Computed values

TiSi2O6 [C2] was studied in DFT (PBE), where its lattice constant a equals 9.460 Å, its lattice constant b equals 5.043 Å, its lattice constant c equals 5.757 Å, its density equals 2.419 g/cm³, its mean distance to the nearest neighbour equals 1.651 Å and its β of the conventional cell equals 91.18 °.
AuTh [Cmcm] ((001) biaxial strain, ε = +1.5%) was studied in DFT (r2SCAN), where its volume equals 26.4 Å³/atom.
ordered Cs0.5Na0.5TaO3 [P4/mmm] was studied in LAK (remark: doubtful), where its hole mass (harmonic mean over directions) equals 2.671 m_e.
Within DFT (r2SCAN), HfO6Pb2Sn [C2/m] is found to have a calculated smallest direct gap of 2.905 eV.
CoMnNi2 [Pmmm] (-3% [100] uniaxial strain) was studied in DFT (PBEsol), where its volume equals 10.5 Å³/atom.
Within DFT (PBEsol), tantalum phosphide (TaP) [I4_1md] is found to have a formation energy of -1.02 eV/atom.
AsNb6P5 [Cm] was studied in PET-MAD-S 1.6 (machine-learned potential), where its formation energy equals -1.05 eV/atom.
divanadium hydride (V2H) [I4_1/amd] ((100) biaxial strain, ε = -2%) was studied in DFT (PBE), where its lattice constant c equals 6.560 Å, its density equals 6.045 g/cm³, its mean distance to the nearest neighbour equals 1.764 Å, its shortest distance from H to its first shell of neighbours equals 1.762 Å, its longest distance from H to its first shell of neighbours equals 1.766 Å and its strain normal to the (100) plane equals 1.696 %. Experimentally, unstrained V2H (β1, tetragonal, I41/amd) has a = 6.001, c = 6.619 Å.
FeCoB2 [I-4m2] was studied in AM05, where its density of states within about 0.2 eV of the Fermi level equals 0.532 states/eV per atom, its spin polarisation near the Fermi level equals -49.99 % and its largest spin moment on one atom equals 1.581 μB.
ordered Sn0.5Si0.5O2 [C2] (under uniaxial strain of +3% in the [001] direction, other dimensions fixed) was studied in MACE-MPA-0 (machine-learned potential), where its energy relative to the unstrained cell equals 2.714 meV/atom and its uniaxial stress, positive in tension equals 1.550 GPa.
Within PBE+D3, InAlPAs [R3m] (remark: without LO-TO splitting) is found to have a highest zone-center phonon frequency of 372 cm-1.
Within PBE+D3(BJ), S6Se2SnW3 [Pm] is found to have a formation energy of -0.53 eV/atom.
La2CuTiO6 [Fm-3m] was studied in RPBE, where its density of states within about 0.2 eV of the Fermi level equals 0.426 states/eV per atom and its largest spin moment on one atom equals 0.000 μB.
AsIn3NP [P3m1] was studied in DFT (PBEsol), where its volume equals 22.7 Å³/atom.
Sn2Ge2Se3Te [P4/mmm] (at 2 GPa) was studied in hybrid DFT (HSE06), where its calculated band gap equals 0.00 eV.
Within DFT (PBEsol), La2YLuO6 [P3m1] (-3% biaxial strain in the (0001) plane) is found to have a lattice constant a of 3.648 Å, a lattice constant c of 12.13 Å, a density of 7.574 g/cm³, a mean distance to the nearest neighbour of 2.284 Å, a shortest distance from Lu to its first shell of neighbours of 2.169 Å and a longest distance from Lu to its first shell of neighbours of 2.208 Å.
CHfNNb [R3m] (lattice parameters set to TiNbCN values) was studied in DFT (PBE), where its mean distance to the nearest neighbour equals 2.178 Å and its mean distance from the Hf site to its 6 nearest neighbours equals 2.198 Å.
NiSi2 [Fm-3m] was studied in PW91, where its density of states within about 0.2 eV of the Fermi level equals 0.305 states/eV per atom, its mean Fermi velocity equals 6.905 10⁵ m/s, its shear modulus (Hill average) equals 46.38 GPa, its Young's modulus (Hill average) equals 125.5 GPa, its elastic constant C11 equals 178.2 GPa and its elastic constant C12 equals 124.7 GPa.
CGe3Si3 [Cm] was studied in PET-MAD-S 1.6 (machine-learned potential) (remark: without LO-TO splitting), where its highest zone-center phonon frequency equals 682 cm-1.
Within HSE06@PBE, Y2Cl3 [C2/m] (+1.2% biaxial strain in the (001) plane) is found to have a calculated smallest direct gap of 1.375 eV. As measured, Y2Cl3 (C2/m) has an optical gap of 1.14 eV (at room temperature, from optical reflectance, on a pressed powder).
N2OTi2 [Cmc2_1] was studied in DFT (r2SCAN) (remark: doubtful), where its hole mass (harmonic mean over directions) equals 1.820 m_e.
ordered AlTe0.5Se0.5 [R3m] was studied in DFT-LDA, where its mean electron effective mass equals 0.34 m_e.
Within PW91, Li2PdIn [F-43m] is found to have a formation energy of -0.50 eV/atom.
Al2NiTi [Pmc2_1] ((100) biaxial strain, ε = +1%) was studied in DFT (r2SCAN), where its density of states within about 0.2 eV of the Fermi level equals 0.730 states/eV per atom.
Within HSE06@PBE, Al5InAs6 [P31m] is found to have a calculated band gap of 2.22 eV.
Within DFT (PBEsol), TiSiC2 [P63mc] (remark: doubtful) is found to have a mean electronic relative permittivity of 13.06 and a long-wavelength refractive index (mean over directions) of 3.615.
Within hybrid DFT (HSE06), Cl4CsLa [R-3m] (P = 4.5 GPa) is found to have a calculated band gap of 6.00 eV.
Within DFT (PBE), ordered Sn0.125Si0.375Ge0.5 [Cm] ((001) biaxial strain, ε = +0.8%) is found to have a volume of 24.0 Å³/atom.
Ca2Fe2Sn6Zn [Cmcm] was studied in DFT (PBE), where its formation energy equals -0.16 eV/atom.
Within DFT (PBEsol), ordered Ta0.5Nb0.5As0.5P0.5 [Cm] (remark: doubtful: it includes the strain energy of another functional's geometry) is found to have a formation energy of -0.87 eV/atom.
Within PET-OMat-S (machine-learned potential), InAlN2 [Pmc21] is found to have a lowest optical phonon at the zone centre (negative if imaginary) of 94.44 cm⁻¹.
Al4N6ScY [Cm] was studied in PET-OMat-S (machine-learned potential), where its shear modulus (Hill average) equals 83.10 GPa and its Young's modulus (Hill average) equals 213.8 GPa.